DFT results

DFT-LDA run on FeB-type manganese monoboride(001) surface, 8.1-Å-thick slab (remark: doubtful: it includes the strain energy of another functional's geometry) finished: γ_surf = 3.8 J m⁻²
DFT (PBE) run on Ti2CN [P4/mmm], O atom occupying a N lattice site (O_N), with 10% oxygen finished: DOS near E_F (about ±0.4 eV) = 0.315 states/eV per atom
r2SCAN meta-GGA run on yttrium orthoaluminate (YAlO3) [R-3c] (remark: doubtful: it includes the strain energy of another functional's geometry) finished: E_form = -3.6 eV/atom; vs expt.: YAlO3 (perovskite, Pnma): formation enthalpy = -1813.4 kJ/mol, or -3.7589 eV/atom (298 K)
DFT (PBEsol) run on cesium triiodide (CsI3) [Pnma], (010) surface plane, 17.0-Å-thick slab finished: ionization energy = 5.6 eV
PET-MAD-S 1.6 (machine-learned potential) run on Ge3C(11-20) surface [P3m1], 3.6-Å-thick slab finished: γ_surf = 0.4 J m⁻²
DFT (PBE) run on zinc selenide (ZnSe), (110) surface plane, 8.0-Å-thick slab finished: conduction band minimum below the vacuum level = 3.9 eV; vs expt.: electron affinity = 4.12 eV ((110) face, photoemission ionisation energy minus band gap)
r2SCAN meta-GGA run on MnP, (100) film, about 10 Å thick (remark: doubtful) finished: WF = 5.0 eV
DFT (PBE) run on ZrSSe, neutral Se vacancy defect (Vac_Se) (site 2 of 3) in a sheet, periodic cell with 24 atoms (remark: doubtful: the moment doesn't fit the electron count, so bands are partly filled on this k-mesh) finished: M_tot per cell = 0.501 μB, largest on-site spin moment = 0.062 μB
DFT (PBEsol) run on γ-zirconium monohydride(101) surface [P42/mmc], 10.9-Å-thick slab finished: DOS near E_F (about ±0.2 eV) = 0.766 states/eV per atom
r2SCAN meta-GGA run on InScYN3 [C2/m] finished: lattice parameter a = 10.39 angstrom, unit cell dimension b = 4.736 angstrom, c = 6.671 angstrom, density = 6.200 g cm⁻³, ⟨d_NN⟩ = 2.286 angstrom, lattice parameter β (conventional cell) = 108.5 degrees
r2SCAN+rVV10 run on RbCsClI [P4mm], neutral Cl antisite on the I site (Cl_I), periodic cell with 32 atoms finished: theoretical largest energy gap near the Fermi level = 4.441 eV, theoretical electronic gap between occupied and empty levels = 4.441 eV
DFT (PBEsol) run on face-centered cubic potassium finished: DOS near E_F (about ±0.4 eV) = 0.754 states/eV per atom
AM05 run on TiTaAl2 [C2/m] finished: DOS near E_F (about ±0.4 eV) = 0.626 states/eV per atom
rev-vdW-DF2 run on Mo2S3Se [P3m1], P atom occupying a Se lattice site (P_Se), 1 of 4 replaced finished: theoretical largest energy gap near the Fermi level = 0.435 eV, theoretical electronic gap between occupied and empty levels = 0.000 eV; vs expt.: Mo2S3Se (alloy, P63/mmc): optical gap = 1.79 eV (1 layer, photoluminescence)
HSE06@PBE run on silica (SiO2), (001)-oriented film, thickness ≈ 9 Å, Se substituted for the outermost O finished: ionization energy = 7.2 eV
HSE06 hybrid DFT run on CdPb3S4 [R-3m] finished: theoretical minimum direct band gap = 1.091 eV
LAK run on fluorite-type SrCl2 [Fm-3m], neutral Cl vacancy, 24-atom cell finished: M_tot per cell = 1 μB, largest on-site spin moment = 0.026 μB
HSE03 run on Ti2N2S [Cmc21] finished: theoretical band gap E_g = 1.9 eV
HSE06 hybrid DFT run on gallium antimonide (GaSb), (110) surface plane, 17.3-Å-thick slab finished: ionization energy = 4.8 eV; vs expt.: ionisation energy = 4.91 eV ((110) face)
DFT (PBEsol) run on hcp palladium(10-10) surface [P63/mmc], 9.4-Å-thick slab (remark: doubtful: the cells may differ in a second way, such as a distortion that only some of them made, so their differences needn't come from the stated change) finished: DOS near E_F (about ±0.2 eV) = 1.725 states/eV per atom
rSCAN run on LuCsS2(11-20) surface [P63/mmc], 9.9-Å-thick slab (remark: doubtful: it includes the strain energy of another functional's geometry) finished: γ_surf = 0.6 J m⁻²
vdW-DF2 run on MoTaC2 [Imm2] (remark: doubtful: it includes the strain energy of another functional's geometry) finished: E_form = -0.2 eV/atom
PET-OMat-S (machine-learned potential) run on MoTaS3Se [P3m1], neutral Mo vacancy defect (Vac_Mo), 24-atom host supercell, chemical potentials taken from the elemental phases (remark: doubtful: it includes the strain energy of another functional's geometry) finished: defect formation enthalpy ΔH_f = 5.3 eV
DFT (PBE) run on Nb3Ga3N8 [Pm], Sn atom occupying a Ga lattice site (Sn_Ga) (site 2 of 3), 1 of 6 replaced (remark: doubtful) finished: M_tot per cell = 0.395 μB, largest on-site spin moment = 0.113 μB
DFT (PBEsol) run on SrMgSe2 [P4/mmm] finished: bulk modulus B_0 = 52 GPa
DFT (PBE) run on zinc-blende magnesium telluride(110) surface, 4.6-Å-thick slab finished: ⟨d_NN⟩ = 2.735 angstrom, z_max − z_min of the slab's atomic positions = 2.730 angstrom, minimum interatomic distance = 2.735 angstrom
MS2 run on germanium antimonide (GeSb) [Fm-3m], (001) surface plane, 11.4-Å-thick slab finished: WF = 4.7 eV
DFT-LDA run on VNbTaN3 [P3m1], Na atom occupying a Ta lattice site (Na_Ta), 1 of 4 replaced finished: substitutional energy = 4.2 eV
DFT (PBE) run on PdTeSe [P3m1], neutral Te vacancy defect (Vac_Te), 27-atom host supercell, chemical potentials taken from the elemental phases (remark: doubtful: it includes the strain energy of another functional's geometry) finished: defect formation enthalpy ΔH_f = 1.3 eV
DFT (PBE) run on Ta2HfC3(10-10) surface [P-3m1], 11.1-Å-thick slab finished: ⟨d_NN⟩ = 2.123 angstrom, z_max − z_min of the slab's atomic positions = 9.848 angstrom, minimum interatomic distance = 1.994 angstrom
WC run on wurtzite CdTe [P63mc], (10-10) surface, 4.0 Å film (remark: doubtful: it includes the strain energy of another functional's geometry) finished: γ_surf = 0.2 J m⁻²
HSE06 hybrid DFT run on lithium gallate (LiGaO2) [Pna21] finished: theoretical minimum direct band gap = 5.044 eV; vs expt.: band gap = 5.6 eV (orthorhombic)